{"formula": "SmZnAsO", "sg": "R3̄m", "measured": "SmZnAsO (P4/nmm): band gap = 1.9 eV (optical)", "xc": "HSE06", "remark": "4f levels left out", "theoretical electronic band gap [eV]": 1.58}
{"formula": "Ca₂NdAg₂", "sg": "P4/mbm", "xc": "r2SCAN", "volumetric mass density [g/cm^3]": 5.10, "E_hull (compound itself excluded from the hull) [meV atom⁻¹]": 27, "total density of states (TDOS) at EF [per eV per atom]": 0.57}
{"formula": "Ti4Hg4C3", "sg": "P-3m1", "xc": "r2SCAN", "formation enthalpy [eV/atom]": -0.60}
{"formula": "ZrPt₃", "sg": "P6₃/mmc", "xc": "r2SCAN", "E_hull (compound itself excluded from the hull) [meV atom⁻¹]": 20, "total density of states (TDOS) at EF [per eV per atom]": 0.18}
{"formula": "perovskite europium titanate", "sg": "Pm3̄m", "measured": "Young's modulus = 280 GPa (from the resonant ultrasound elastic moduli of Li et al.)", "xc": "r2SCAN", "shear modulus [GPa]": 114, "Young modulus [GPa]": 287}
{"formula": "ordered Sr₀.₂₅Ca₀.₇₅O", "sg": "Pm3̄m", "xc": "EOM-CCSD", "EOM-CCSD average energy of the F-centre absorption band [eV]": 4.30, "lowest F-center absorption energy (EOM-CCSD) [eV]": 4.30, "EOM-CCSD splitting of the F-centre absorption band [eV]": 0.00}
{"formula": "Cu₃Be₂B₃Te₈", "sg": "Pc", "xc": "r²SCAN+rVV10", "total magnetic moment per atom [Bohr magnetons per atom]": 0.00}
{"formula": "Li₂In₂W₃TeO₁₆", "sg": "P2", "xc": "r2SCAN", "formation enthalpy [eV/atom]": -2.07}
{"formula": "Ir₄Sb₃Te₅", "sg": "R3", "xc": "r2SCAN", "volumetric mass density [g/cm^3]": 10.93, "E_hull (compound itself excluded from the hull) [meV atom⁻¹]": 32, "cohesive energy per atom [eV/atom]": 4.37, "total density of states (TDOS) at EF [per eV per atom]": 0.34}
{"formula": "BiCu₇Sc₆O₁₄", "sg": "R3̄", "xc": "r2SCAN", "total magnetic moment per atom [Bohr magnetons per atom]": 0.00}
{"formula": "(001)-oriented ScNbGe surface", "sg": "P4/nmm", "xc": "r2SCAN", "surface energy [J m⁻²]": 1.13}
{"formula": "Ca3AgSi3", "sg": "C2/m", "xc": "r2SCAN", "V/N [A^3/atom]": 22.6}
{"formula": "Hf₃Hg₄B₄", "sg": "P3̄m1", "xc": "r2SCAN", "V/N [A^3/atom]": 15.3}
{"formula": "chalcopyrite copper aluminum disulfide", "xc": "r²SCAN+rVV10", "formation enthalpy [eV/atom]": -0.97}
{"formula": "(0001)-oriented Sc₃AlO₆ surface", "sg": "R3", "xc": "r2SCAN", "surface energy [J m⁻²]": 1.59}
{"formula": "chromium germanium carbide MAX phase", "sg": "P6₃/mmc", "xc": "PBEsol", "V/N [A^3/atom]": 10.8}
{"formula": "TbFe₄P₁₂", "sg": "Im3̄", "xc": "r2SCAN", "V/N [A^3/atom]": 13.7}
{"formula": "(010)-oriented HfTa₂Ir₂CuInSn₂ surface", "sg": "Imm2", "xc": "r2SCAN", "WF [eV]": 4.07}
{"formula": "(120)-oriented ordered ZnTe₀.₂S₀.₈ surface", "sg": "I4̄", "xc": "r2SCAN", "ionization energy [eV]": 6.05}
{"formula": "Li₂SnI₄", "sg": "R3̄m", "xc": "r²SCAN+rVV10", "volumetric mass density [g/cm^3]": 4.23, "E_hull (compound itself excluded from the hull) [meV atom⁻¹]": 18, "cohesive energy per atom [eV/atom]": 2.78}
{"formula": "Ga₂Al₈As₅P₅", "sg": "C2", "case": "substitutional Si impurity at the P site (Si_{P})", "xc": "the study of a defect (r²SCAN, against HSE06's band edges)", "E_form (mid-gap Fermi level, growth conditions favoring the defect) [eV]": 1.18}
{"formula": "gadolinium titanium tantalate", "sg": "P2₁/c", "xc": "r2SCAN", "max. atomic moment [μB]": 6.87, "saturation magnetisation μ_0M_s [T]": 0.00, "ferromagnetic stabilization energy relative to the lowest competing magnetic order [meV per magnetic atom]": -1}
{"formula": "Pd5Au4Sn", "sg": "Cmmm", "case": "(151) surface, slab: large", "xc": "r2SCAN", "oxygen adsorption energy calculated with the r²SCAN functional [eV]": 1.51, "ΔE_ads(OOH) at the r²SCAN level [eV]": 3.89, "ΔE(O*) − ΔE(OOH*) computed with r2SCAN [eV]": -2.39}
{"formula": "KNbSi₃O₉", "sg": "P6̄c2", "xc": "r2SCAN", "theoretical min. direct gap [eV]": 4.04}
{"formula": "La₂PbBi", "sg": "I4₁/amd", "xc": "r²SCAN+rVV10", "total magnetic moment per atom [Bohr magnetons per atom]": 0.00}
{"formula": "Cs₁₆Li₁₆Co₇O₂₇(BO₃)(O₂)", "sg": "P1", "xc": "r²SCAN+U", "shear modulus [GPa]": 19, "Young modulus [GPa]": 49}
{"formula": "(101̄8)-oriented Ti₂TaC₂N surface", "sg": "P6₃/mmc", "xc": "r2SCAN", "surface energy [J m⁻²]": 2.65}
{"formula": "ZnSiN2", "sg": "P41212", "case": "(100) surface", "xc": "r2SCAN", "surface energy [J m⁻²]": 1.60}
{"formula": "(1̄12)-oriented Sr₁₆Ge₃As₂Te₇ surface", "sg": "P1", "xc": "r²SCAN+rVV10", "remark": "may be polar", "surface energy [J m⁻²]": 0.71}
{"formula": "IrPS", "sg": "P213", "case": "(100) surface", "xc": "r²SCAN+rVV10", "surface energy [J m⁻²]": 1.96}
{"formula": "scandium monosulfide", "sg": "P6₃/mmc", "measured": "ScS (Fm-3m): density = 3.66 g/cm³ (x-ray)", "xc": "r²SCAN+rVV10", "volumetric mass density [g/cm^3]": 3.64, "cohesive energy per atom [eV/atom]": 5.81, "total density of states (TDOS) at EF [per eV per atom]": 0.386}
{"formula": "Rb2GdLuO4", "sg": "P2/m", "xc": "an estimate of Ce³⁺'s light (r²SCAN+U ΔSCF and a learned potential's force constants)", "estimated ΔE_Stokes(Ce³⁺) [eV]": 0.29, "estimated FWHM of each of the two Ce³⁺ emission bands at 300 K [meV]": 233}